First-principles data

formula, symmetry, case, method, result, experiment
Ta2O5, Cmmm, -, PBE0@PBE, computed min. direct gap 5.238 eV, "Ta2O5 (Amm2): band gap = 4.0 eV (powder, diffuse reflectance)"
AlB2N3, Cm, +1% uniaxial strain along [001], GW (G₀W₀@PBE), computed band gap Eg 4.2 eV, -
NiPdGe2, Pmn21, -, r2SCAN, cell volume per atom 15 Å3/atom, -
ordered AlP0.4As0.4Sb0.2, Imm2, -, GFN1-xTB (tight binding), cell volume per atom 22 Å3/atom, -